First-principles data

At the r2SCAN level, orthorhombic Ca7O2Pb3 (space group Cmmm, #65) shows a mean atomic volume of 24.0 Å³ per atom.
According to r2SCAN, rhombohedral Au6Sr2Zn3 (space group R-3c, #167) has a bulk elastic modulus of 87 GPa.
According to HSE06, orthorhombic BaHgS4Sn (space group Ama2, #40) has a calculated band gap E_g of 2.92 eV. When it is measured, the band gap is 2.77 eV (powder).
At the r2SCAN+D4 level, HoB (space group R-3m) (remark: 4f moments left out; the magnetic order is undecided) shows a maximum local magnetic moment of 0.02 Bohr magnetons, a volume magnetization μ_0M of 0.03 T and an absolute spin polarisation at the Fermi level of 1 %.
At the r2SCAN+rVV10 level, hexagonal Cl3TlV (space group P6_3/mmc, #194) shows a mean atomic volume of 24.0 Å³ per atom.
According to the study of doping limits (r2SCAN+rVV10, against HSE06's band edges), cubic Ca2Ge (space group Fm-3m, #225) has a p-type Fermi level limit above E_v of 0.36 eV and an n-type dopability limit below the conduction-band minimum (CBM) of -1.07 eV.
At the r2SCAN+rVV10 level, SbTeSe4 (space group P2) shows a bulk elastic modulus of 20 GPa.
According to band alignment (HSE06, as a correction to r2SCAN), the (1 0 0) facet of orthorhombic LaO3Sc (atoms: as cut, against: GaAs) has a ΔE_c relative to GaAs (HSE06) of 1.62 eV, a HSE06 valence band offset (hole barrier) from GaAs of 2.90 eV and a HSE06 limiting barrier height for carriers from GaAs of 1.62 eV.